GaO2H2F in No. 19 by HSE06 hybrid DFT => calculated Eg^dir 6.00 eV
Be4SrBaN4 in No. 125 by HSE06 hybrid DFT => calculated Eg^dir 2.66 eV, calculated Eg (with SOC) 2.65 eV, crystal density 4.20 g/cm^3, energy relative to competing phases 0 meV atom⁻¹
BaBiCl5 in C2/c by HSEsol => calculated Eg^dir 3.36 eV, calculated Eg (with SOC) 2.64 eV, crystal density 3.50 g/cm^3, energy relative to competing phases 73 meV atom⁻¹
Cu2Mo4O13 in P-1 by HSE06 hybrid DFT => calculated Eg^dir 1.49 eV
LiTiSiO4 in Pnma by HSE06 hybrid DFT => calculated Eg^dir 3.03 eV, crystal density 3.41 g/cm^3, energy relative to competing phases 4 meV atom⁻¹
Ni4MnO6 in C2/m by r2SCAN+U => calculated Eg^dir 1.58 eV
triclinic Gd2Si2O7 by HSE06 hybrid DFT => calculated Eg^dir 6.50 eV, calculated Eg (with SOC) 6.25 eV
M-TaHoO4 by r2SCAN meta-GGA (remark: 4f levels left out) => calculated Eg^dir 4.82 eV
TaCa3F11 in No. 2 by HSE06 hybrid DFT => calculated Eg^dir 7.10 eV
Ba2C3 in C2/m by HSE06 hybrid DFT => calculated Eg^dir 1.71 eV, calculated Eg (with SOC) 1.10 eV
MgPtO4H2 in No. 14 by HSE06 hybrid DFT => calculated Eg^dir 3.01 eV
Nd2Ir2O7 in Fd-3m by r2SCANh (remark: 4f levels left out) => calculated Eg^dir 0.60 eV [experiment: band gap 0.04 eV (pyrochlore, 5 K, optical conductivity)]
Sr9Bi2Te6 in P21/c by HSE06 hybrid DFT => calculated Eg^dir 1.54 eV
BaSr2O6 in No. 12 by HSE06 hybrid DFT => calculated Eg^dir 4.17 eV, calculated Eg (with SOC) 4.16 eV
GaInS2 in No. 15 by HSE06 hybrid DFT => calculated Eg^dir 2.02 eV, calculated Eg (with SOC) 1.97 eV
ZnKP in No. 194 by HSE06 hybrid DFT => calculated Eg^dir 1.69 eV
Ga4RaO7 in No. 176 by HSE06 hybrid DFT => calculated Eg^dir 4.69 eV
AlB3C3 in No. 167 by HSE06 hybrid DFT => calculated Eg^dir 1.83 eV
Fe12Na12Te7SeO48 in No. 148 by HSE06 hybrid DFT => calculated Eg^dir 3.74 eV, calculated Eg (with SOC) 3.67 eV
cubic Gd2O3 by HSE06 hybrid DFT => calculated Eg^dir 5.18 eV [experiment: Gd2O3 (C2/m): optical gap 5.1 eV (roughly, at an unstated temperature, by electron energy-loss spectroscopy, on a thinned polycrystal)]
AlRbF4 in No. 127 by r2SCAN+rVV10 => calculated Eg^dir 8.35 eV
In2TeS2 in No. 109 by HSEsol => calculated Eg^dir 2.51 eV, calculated Eg (with SOC) 2.38 eV, crystal density 4.50 g/cm^3, energy relative to competing phases 22 meV atom⁻¹
AlCuGe2N4 in No. 7 by HSE06 hybrid DFT => calculated Eg^dir 2.47 eV, calculated Eg (with SOC) 2.46 eV
red lead (Pb3O4) by HSE06 hybrid DFT => calculated Eg^dir 2.23 eV, calculated Eg (with SOC) 2.11 eV, crystal density 8.61 g/cm^3, energy relative to competing phases -41 meV atom⁻¹ [experiment: band gap 2.1 eV (powder, optical), density 9100 kg/m³ (minium)]
Ca2OSe in Pmmm by HSEsol => calculated Eg^dir 2.54 eV, calculated Eg (with SOC) 2.50 eV, crystal density 3.64 g/cm^3, energy relative to competing phases 62 meV atom⁻¹
Ga4Sb3S4 in P312 by HSE06 hybrid DFT => calculated Eg^dir 1.54 eV, calculated Eg (with SOC) 1.24 eV
Sc2Ba2O5 in No. 46 by HSE06 hybrid DFT => calculated Eg^dir 4.21 eV, calculated Eg (with SOC) 4.20 eV
MoSi7Se8S7F in P1 by HSE06 hybrid DFT => calculated Eg^dir 2.71 eV
As2S3 in No. 14 by HSE06+D3 => calculated Eg^dir 2.75 eV, calculated Eg (with SOC) 2.51 eV, crystal density 3.75 g/cm^3, energy relative to competing phases -30 meV atom⁻¹ [experiment: band gap 2.5 eV (monoclinic), density 3.43 g/cm³ (orpiment, 298 K); As2S3 (phase not stated): smallest direct gap 2.9 eV (single crystal, optical absorption and reflectivity)]
ZnS2 in No. 113 by HSE06 hybrid DFT => calculated Eg^dir 3.50 eV, crystal density 2.94 g/cm^3, energy relative to competing phases 147 meV atom⁻¹
TlLiNaRbF6 in No. 4 by HSE06 hybrid DFT => calculated Eg^dir 5.47 eV, calculated Eg (with SOC) 5.44 eV
AgLaBaTe3 in No. 63 by HSE06 hybrid DFT => calculated Eg^dir 1.84 eV, calculated Eg (with SOC) 1.30 eV